Li2Sm2Ge3 (Cmcm): calculated and measured properties

Volume: calculated: r²SCAN 19.9 Å³/atom | lab: 19.75 Å³/atom (200 K, diffraction)